First-principles data

Experiment gives InAs (F-43m) an electron affinity of 4.9 eV. Calculations on the (001) surface of indium arsenide (InAs) in #205 (film thickness 11.1 Å) with DFT (PBEsol) yield a conduction band minimum below the vacuum level of 4.41 eV.